DFT results

[DFT (PBE)] ordered Ba0.5Sr0.5HfO3 (Cmmm, No. 65): volume = 14.4 Å³ per atom
[DFT (PBE)] tellurium (P3_121, No. 152), substitutional antimony atom (SbTe), substitution level 1/27 (remark: doubtful: the k-mesh, or the interpolation on it, may be too coarse): calculated gap between filled and empty levels = 0.000 eV
[r2SCAN meta-GGA] In2AlGaP3As (Cm): volume = 23.5 Å³ per atom
[PW91] VCoAg (Imm2), (100) surface, 5.9 Å film (remark: doubtful): work function = 4.25 eV
[MS2] MgCd2ZnTe4 (Cm), (010) surface, 11.5 Å film: electron affinity = 3.69 eV
[vdW-DF2] dinickel boride(1 0 1) slab (I4/mcm, No. 140), 6.4 Å thick layer (remark: doubtful: it includes the strain energy of another functional's geometry): surface energy = 1.60 J/m²
[PBE0@PBE] alpha-germanium monosulfide, atomically thin sheet, 1-layer: calculated band gap = 2.98 eV [experimental value: GeS (Pnma): band gap 1.6 eV (nanostructure, 60 layers, absorption edge)]
[DFT (PBEsol)] TiMoN2 (P-3m1), (10-10) surface, 9.8 Å film: density of states within about 0.2 eV of the Fermi level = 0.469 states/eV per atom
[MACE-MPA-0 (machine-learned potential)] SnGeSi2O8 (P1): shear modulus (Hill average) = 23.17 GPa, Young's modulus (Hill average) = 57.44 GPa, highest zone-centre vibration of the computed cell = 1122 cm⁻¹, energy of mixing from SnSiO4 and GeSiO4 in the C2 structure = -7.080 meV/atom, Poisson's ratio (Hill average) = 0.239, longitudinal speed of sound in a polycrystal = 4.801 km/s
[DFT (PBEsol)] Li2CdSiO4 (Pmn21): mean electron mass = 0.41 electron masses
[r2SCAN meta-GGA] tin carbide (P6_3mc, No. 186), nitrogen-for-carbon substitution (NC) (site 2 of 3), substitution level 1/18 (remark: doubtful: the moment doesn't fit the electron count, so bands are partly filled on this k-mesh): net spin moment of the cell = 0.872 μB, largest spin moment on one atom = 0.075 μB
[AM05] WAs(1 1 0) slab (I4_1md, No. 109), 3.5 Å thick layer: density of states within about 0.2 eV of the Fermi level = 1.109 states/eV per atom
[DFT-LDA] Sc3TiN4 (Pm-3m): energy of formation = -2.29 eV per atom
[PET-OMat-S (machine-learned potential)] Si4Ge3Sn (P3m1), neutral Si vacancy (next to 1 Si and 3 Sn), 32-atom cell, from the pure elements: defect formation energy = 1.28 eV
[DFT (PBEsol)] LiRuIn2 (Fm-3m, No. 225): density of states within about 0.2 eV of the Fermi level = 0.493 states/eV per atom, mean Fermi velocity = 6.457 10⁵ m/s
[DFT (PBE)] ordered Si0.125Ge0.875 (P-43m, No. 215): bulk modulus = 55 GPa